Simulation summary

formula	space group	system	method	remark	result	expt.
Zn2IrMgO6	R3, rhombohedral	at 5 GPa	MS1	-	electronic DOS in a window of about ±0.2 eV centered on the Fermi energy 0.613 states/eV per atom	-
Ag4Mg2Sr	I4/mmm, tetragonal	+3% uniaxial strain along [110]	HSE	doubtful	electronic DOS in a window of about ±0.2 eV centered on the Fermi energy 0.222 states/eV per atom	-
TaZrAl4	F-43m	on the lattice of HfZrAl4	HSE	-	electronic DOS in a window of about ±0.2 eV centered on the Fermi energy 0.334 states/eV per atom	-
Pt3TcO6	Cmmm, orthorhombic	-3% biaxial strain in the (010) plane	r2SCAN+SOC	-	electronic DOS in a window of about ±0.2 eV centered on the Fermi energy 0.447 states/eV per atom; strain energy 24.15 meV atom⁻¹; mean in-plane stress (negative in compression) -10.93 GPa	-
SnCu2As2	I-42d, tetragonal	-	r²SCAN	-	electronic DOS in a window of about ±0.2 eV centered on the Fermi energy 0.063 states/eV per atom	-
Mo2V3Zr2	R-3m, rhombohedral	-	r2SCAN+SOC	-	electronic DOS in a window of about ±0.2 eV centered on the Fermi energy 1.289 states/eV per atom	-
bcc K	-	-	r²SCAN	-	electronic DOS in a window of about ±0.2 eV centered on the Fermi energy 0.701 states/eV per atom; average v_F 8.986 10⁵ m/s; G_VRH 1.29 GPa; VRH Young's modulus 3.44 GPa; elastic modulus C11 3.97 GPa; elastic modulus C12 3.17 GPa	shear modulus 1.3 GPa (bcc), Young's modulus 3.4 GPa, C11 4.16 GPa (6 K), C12 3.14 GPa (bcc, single crystal, 298 K)
Co3Ir3W2	P-6m2, hexagonal	-	GGA-PBEsol	-	electronic DOS in a window of about ±0.2 eV centered on the Fermi energy 0.699 states/eV per atom; electron spin polarization in an energy window around E_F 9.45 %; max. atomic spin moment m_s 0.525 μ_B	-
MgGa6Al	P4/mmm	at 10 GPa	HSE	-	electronic DOS in a window of about ±0.2 eV centered on the Fermi energy 0.288 states/eV per atom	-
Al2Ga2Lu	I4/mmm, tetragonal	-1% biaxial strain in the (001) plane	HSE	doubtful	electronic DOS in a window of about ±0.2 eV centered on the Fermi energy 0.273 states/eV per atom	-
AlPdCl6	P-1, triclinic	on the lattice of PdGaCl6	GAM	doubtful: the average over energy may be far from the value at the Fermi level itself, and can even change the other way	electronic DOS in a window of about ±0.2 eV centered on the Fermi energy 0.655 states/eV per atom	-
Cu2Sc2GeSiSb2	P-4m2, tetragonal	-	r2SCAN-L	-	electronic DOS in a window of about ±0.2 eV centered on the Fermi energy 0.476 states/eV per atom	-